Calculations on monoclinic In3AlN4 (space group Pc) ((001) in-plane biaxial strain of +2%) with MACE-MPA-0 (machine-learned potential) yield an energy relative to the unstrained structure of 8.362 meV/atom and an average in-plane stress (tensile positive) of 4.530 GPa.
Calculations on trigonal Ti3O4Te2 (space group P-3m1) with PBE+D3(BJ) yield a calculated density of 5.614 g/cc, a mean NN distance of 2.262 Å, an a-axis lattice constant of 3.096 Å, a length of lattice vector c of 16.50 Å and an average distance from the O site to its 3 nearest neighbors of 2.012 Å.
With optB88-vdW, we obtain for cubic BaSrZr2O6 (space group Fm-3m) (+2.25% shear deformation between [110] and [001]) a calculated bandgap energy of 3.09 eV.
With PBE, we obtain for trigonal GaAlN2 (space group P3m1) a calculated lowest direct bandgap of 2.696 eV.
With PBE, we obtain for cubic perovskite strontium hafnium oxide an atomic volume of 14.0 Å³/atom.
Calculations on a two-dimensional crystal of CoNiO4 (-2% uniaxial strain along the shortest lattice vector) with PET-OMat-S (machine-learned potential) yield an energy relative to the unstrained structure of 3.961 meV/atom and a uniaxial stress (tension positive) of -2.796 N/m.
Calculations on cubic GeZrO3 (space group Pm-3m) (lattice fixed to that of SnZrO3) with RPBE yield a K_0 of 122 GPa.
With PBE+D3(BJ), we obtain for monoclinic Sn4S5Se3 (space group Cm) (ε_[010] = -1.5%, uniaxial) an effective mass of electrons of 0.34 mₑ.
With PBE, we obtain for cubic cesium lead tribromide an atomic volume of 43.3 Å³/atom. In the lab, it shows a volume of 40.45 Å³/atom (diffraction).
With PBE, we obtain for KYS2 (space group R-3m) (-1.5% uniaxial strain along [1-100]) a calculated lowest direct bandgap of 2.966 eV.
With r2SCAN+rVV10, we obtain for rock-salt lead sulphide a calculated lowest direct bandgap of 0.514 eV. Measurements on it find a smallest direct gap of 0.41 eV (rocksalt, 300 K, direct).
With PBE+U, we obtain for orthorhombic Na2MnNb2O7 (space group Cmcm) a total magnetic moment per atom of 0.00 μB per atom.
Calculations on tetragonal AlGe2TaO6 (space group P4/mmm) with PBEsol yield a calculated bandgap energy of 1.21 eV.
With PET-OMAD-S (machine-learned potential), we obtain for orthorhombic Ag3Li3Sn2 (space group Pmm2) a Voigt–Reuss–Hill shear modulus of 34.39 GPa and an aggregate Young's modulus Y (VRH) of 86.37 GPa.
Calculations on rhombohedral Ag2ClI (space group R-3m) with HSE06@PBE yield a calculated lowest direct bandgap of 1.732 eV.
Calculations on hexagonal HfW4C5 (space group P-6m2) with MACE-MPA-0 (machine-learned potential) (remark: without LO-TO splitting) yield a highest optical phonon frequency at Γ of 666 cm⁻¹.
Calculations on orthorhombic TiC2O6 (space group C222) with PW91 yield an atomic volume of 11.7 Å³/atom.
Calculations on L12 Ni3Fe (space group Pm-3m) (+1% uniaxial strain along [001], other dimensions held) with LDA yield a DOS spin polarization near E_F of -61.90 %, a highest spin magnetic moment among all atomic sites of 2.717 μB, an energy relative to the unstrained structure of 1.001 meV/atom and an axial stress under uniaxial loading (tensile positive) of 3.411 GPa. In experiments on unstrained Ni3Fe (Cu3Au type, Pm-3m), the ordered moment is 2.99 μB (for Fe, ordered state).
Calculations on orthorhombic La2ScTi (space group Pmm2) with LDA (remark: doubtful) yield a N(E) within ~0.2 eV of E_F of 1.528 states/eV per atom.
Calculations on monoclinic TiSnS2Se2 (space group C2/m) (ε_[010] = +3%, uniaxial) with PBEsol yield a N(E) within ~0.2 eV of E_F of 0.277 states/eV per atom.
Calculations on cubic MgYAuPb (space group F-43m) ((001) in-plane biaxial strain of -1%) with MS2 (remark: doubtful) yield an energy relative to the unstrained structure of 0.752 meV/atom.
With PET-OMAD-S (machine-learned potential), we obtain for stannite-type copper zinc tin sulfide an atomic volume of 19.4 Å³/atom. In experiments on Cu2ZnSnS4 (I-4), the volume is 20.02 Å³/atom (293 K, diffraction).
With PBE, we obtain for hexagonal Ba3SrNb2O9 (space group P63/mmc) ((0001) plane strained biaxially by -2.25%, remaining dimensions unchanged) an energy relative to the unstrained structure of 12.35 meV/atom and an average in-plane stress (tensile positive) of -5.193 GPa.
With PBE, we obtain for tetragonal Y3Si6N11 (space group P4bm) (ε_[001] = -1%, uniaxial) a hole effective mass m_h* harmonically averaged over directions of 1.627 mₑ, an energy relative to the unstrained structure of 1.156 meV/atom and an axial stress under uniaxial loading (tensile positive) of -2.897 GPa.